{"formula": "tetragonal uranyl sulfate", "sg": "P42/m, tetragonal", "case": "temperature: 300", "xc": "self-consistent phonons (a learned potential corrected by r2SCAN, on DFT's structure as the potential relaxed it when warm)", "minimum static SCPH frequency in the supercell at 300 K with a machine-learned potential corrected to r2SCAN [cm^-1]": 9, "SCPH static frequency of the lowest cell-doubling phonon at 300 K with an r2SCAN-corrected MLIP [cm^-1]": 9, "static frequency of the lowest Γ-point optical phonon at 300 K from SCPH with an r2SCAN-corrected potential [cm^-1]": 48, "static ω of the lowest optical phonon at Γ (if polar, T = 300 K, SCPH, r²SCAN-corrected ML potential) [cm^-1]": 48, "degree of anharmonicity at 300 K with zero-point vibrations included (SCPH, ML potential corrected to r2SCAN)": 0.24, "equilibrium volume at 300 K (SCPH, r2SCAN-corrected MLIP) [Å^3/atom]": 15.92, "expt.": "UO2(SO4) (P21/c): volume 15.08 Å³/atom (diffraction)"}